Simulation summary

We ran PBE on ZrWN2 in P-6, no. 174 (-3% isotropic strain within the (0001) plane) and found that its volume is 11.4 Å³/atom. We ran PBE on GaAl4Sb5 in Cm, no. 8 (-2.4% isotropic strain within the (100) plane) and found that its volume is 29.2 Å³/atom. When antiperovskite Sc3InN is calculated with PBEsol, the volume is 17.2 Å³/atom. In the lab, it shows a volume of 17.60 Å³/atom (diffraction). We ran PET-OMat-S+D3(BJ) (machine-learned potential) on cubic strontium zirconium oxide in Pm-3m, no. 221 and found that its volume is 14.3 Å³/atom. In experiments on SrZrO3 (Pnma), the volume is 13.79 Å³/atom (diffraction). We ran PBEsol on TiWCr2C2 in P4mm, no. 99 (+0.75% strain applied along the [110] axis) and found that its volume is 10.7 Å³/atom. We ran PET-OMat-S (machine-learned potential) on LaCeNiO4 in I4mm, no. 107 (-1.5% isotropic strain within the (001) plane) (remark: doubtful: it relaxed to a cell whose proportions differ from the given one's by over 8%) and found that its volume is 13.3 Å³/atom. When YScTa2O8 in P2 (+0.75% uniaxial strain along [100]) is calculated with MACE-MPA-0 (machine-learned potential), the volume is 12.6 Å³/atom. We ran PBEsol on WMo6 in Fmmm, no. 69 (+0.75% isotropic strain within the (001) plane) and found that its volume is 15.5 Å³/atom. When cubic zirconium monoxide is calculated with revPBE, the volume is 12.3 Å³/atom. In experiments on it, the volume is 12.33 Å³/atom (diffraction). When SrCaPb2O6 in Imm2 is calculated with PBE, the volume is 15.5 Å³/atom. When Cd3ZnN in Pm-3m, no. 221 is calculated with PET-OMat-S (machine-learned potential), the volume is 20.0 Å³/atom. When orthorhombic barium titanium oxide is calculated with CHGNet 0.3.0 (machine-learned potential), the volume is 13.6 Å³/atom. As measured, it has a volume of 12.85 Å³/atom (diffraction). When SnGe4SeTe4 in R3m, no. 160 is calculated with PET-OMat-S (machine-learned potential), the volume is 28.5 Å³/atom. We ran PBEsol on W4MoN5 in P-6m2, no. 187 (+1.6% isotropic strain within the (0001) plane) and found that its volume is 10.3 Å³/atom. We ran PBEsol on InSc5N6 in P-6m2, no. 187 and found that its volume is 13.4 Å³/atom. We ran PBE on lead zirconium oxide in P4mm, no. 99 and found that its volume is 15.0 Å³/atom. Measurements on PbZrO3 (Pbam) find a volume of 14.27 Å³/atom (100 K, diffraction). We ran PBEsol on Ti2TaNbB8 in Pmmm, no. 47 and found that its volume is 8.7 Å³/atom. We ran PET-OMat-S (machine-learned potential) on Sc2FeAl3 in R-3m, no. 166 and found that its volume is 16.9 Å³/atom. We ran PET-OMat-S (machine-learned potential) on Fe6PtMn in P4/mmm, no. 123 and found that its volume is 12.1 Å³/atom. When hafnium diselenide in P42/nmc, no. 137 is calculated with PBE+D3(BJ), the volume is 23.2 Å³/atom. When Al4P3As in Amm2, no. 38 is calculated with r2SCAN, the volume is 21.1 Å³/atom. We ran r2SCAN on Ta5NbC3 in Cm, no. 8 and found that its volume is 13.9 Å³/atom. When CrTaS2Se2 in P3m1, no. 156 (+0.75% isotropic strain within the (0001) plane) is calculated with rev-vdW-DF2, the volume is 19.2 Å³/atom. When tungsten disilicide in P4/mmm, no. 123 is calculated with PBEsol, the volume is 15.7 Å³/atom. As measured, WSi2 (I4/mmm) has a volume of 13.48 Å³/atom (diffraction).